Comparing methods with experiment: formation energy

cubic KBH4 (F-43m). Calculations give -0.449 eV/atom with DFT (r2SCAN), -0.391 eV/atom with RPBE+D3, -0.522 eV/atom with DFT (LDA), -0.396 eV/atom with DFT-PBE and -0.454 eV/atom with r²SCAN+rVV10. In the lab it is -227 kJ/mol, or -0.392 eV/atom (formation enthalpy, cubic, 298 K).

rock-salt RbCl (Fm-3m). Calculations give -1.981 eV/atom with DFT-PBEsol, -2.089 eV/atom with PBE0, -2.218 eV/atom with DFT (r2SCAN), -1.99 eV/atom with DFT-PBE and -2.074 eV/atom with hybrid DFT (HSE06). Measurements give -435.4 kJ/mol, or -2.256 eV/atom (formation enthalpy, B1, 298.15 K), -430.4 kJ/mol, or -2.23 eV/atom (formation enthalpy, rock-salt, 298 K), -430.5 kJ/mol, or -2.231 eV/atom (formation enthalpy, 298 K) and -103.4 kcal/mol, or -2.242 eV/atom (formation enthalpy, 298 K).

bixbyite In2O3. Calculations give -1.633 eV/atom with hybrid DFT (HSE06), -1.657 eV/atom with PBE0, -1.851 eV/atom with DFT (r2SCAN), -1.561 eV/atom with DFT-PBE and -1.882 eV/atom with DFT (LDA). Measurements give -930.9 kJ/mol, or -1.93 eV/atom (formation enthalpy, 298 K), -926 kJ/mol, or -1.92 eV/atom (formation enthalpy, bixbyite) and -221.3 kcal/mol, or -1.919 eV/atom (formation enthalpy, 298 K).

RhGa3 (P42/mnm). Calculations give -0.416 eV/atom with RPBE, -0.431 eV/atom with DFT (LDA), -0.432 eV/atom with DFT (r2SCAN), -0.391 eV/atom with vdW-DF3-opt2 and -0.39 eV/atom with revPBE+D3. In the lab it is -179 kJ/mol, or -0.465 eV per atom (formation enthalpy, by direct synthesis calorimetry) and -179.6 kJ/mol, or -0.4654 eV/atom (formation enthalpy, powder, high-temperature direct synthesis calorimetry).

TiCl2 (P-3m1). Calculations give -1.66 eV/atom with optB86b-vdW, -1.625 eV/atom with rev-vdW-DF2 and -1.873 eV/atom with r²SCAN+U. In the lab it is -122.4 kcal/mol, or -1.769 eV/atom (formation enthalpy, 298 K, disproportionation equilibrium) and -515.47 kJ/mol, or -1.7808 eV/atom (formation enthalpy, single crystal, 298.15 K, reaction calorimetry).

ScF3 (Pm-3m). Calculations give -4.271 eV/atom with r²SCAN+rVV10, -4.256 eV/atom with DFT (r2SCAN), -4.195 eV/atom with hybrid DFT (HSE06), -4.174 eV/atom with DFT (LDA) and -3.966 eV/atom with DFT-PBE. Experiment gives -1629.2 kJ/mol, or -4.2214 eV/atom (formation enthalpy, 298 K) and -1648 kJ/mol, or -4.27 eV/atom (formation enthalpy, 298 K).

CsCl-type AgCd. Calculations give -0.077 eV/atom with DFT (LDA), -0.078 eV/atom with DFT-PBEsol, -0.065 eV/atom with DFT (r2SCAN), -0.075 eV/atom with PET-OMAD-S (machine-learned potential) and -0.062 eV/atom with DFT-PBE. Measurements give -10.9 kJ/mol, or -0.0565 eV/atom (formation enthalpy, 298 K).

OsO2 (P42/mnm). Calculations give -1.048 eV/atom with DFT (r2SCAN), -0.98 eV/atom with DFT-PBEsol, -1.292 eV/atom with DFT (LDA), -0.93 eV/atom with PBE0 and -0.906 eV/atom with hybrid DFT (HSE06). Measurements give -295.8 kJ/mol, or -1.022 eV/atom (formation enthalpy, 298.15 K, solid-electrolyte emf with DSC heat capacity), -70.4 kcal/mol, or -1.02 eV/atom (formation enthalpy, 298 K), -294.7 kJ/mol, or -1.018 eV/atom (formation enthalpy, 298 K, Kubaschewski thermochemical tables) and -294.55 kJ/mol, or -1.0176 eV/atom (formation enthalpy, 298 K).